Simulation summary

Compound & Symmetry & System & Functional & Remark & Result & observed \\
\hline
Cu2MnSiS3Te & Cm & - & r²SCAN & not the ground state & atomic volume 20.3 Å^3/atom & - \\
Fe₂Zn₃ & P-3m1 & - & MS-PBEl & - & calculated bandgap energy 0.00 eV & - \\
ZrNbV4 & F-43m & on the lattice of TaNbV4 & rev-vdW-DF2 & - & calculated bandgap energy 0.00 eV & - \\
GaS & R-3m & - & rev-vdW-DF2 & - & atomic volume 21.9 Å^3/atom & GaS (P63/mmc): volume = 21.57 Å³/atom (diffraction) \\
Pb₃Ge₅ & Amm2 & +2.25% biaxial strain in the (010) plane & HSE06 & - & calculated bandgap energy 0.00 eV & - \\
ZrSn₂S₃Se₃ & P3m1 & +1.5% uniaxial strain along [11-20] & r²SCAN+D3(BJ) & - & lowest ω_opt(Γ) (< 0 if imaginary) 20.41 cm^-1 & - \\
Rb₂NaCaF₆ & Fm-3m & at 6 GPa & PET-MAD-S 1.6 (machine-learned potential) & without LO-TO splitting & top zone-centre optical mode 513 cm^-1 & - \\
ScTaTi₂P₂ & I4mm & - & LDA & - & mean density of states in a window of roughly ±0.2 eV centred on E_F 0.520 states/eV per atom & - \\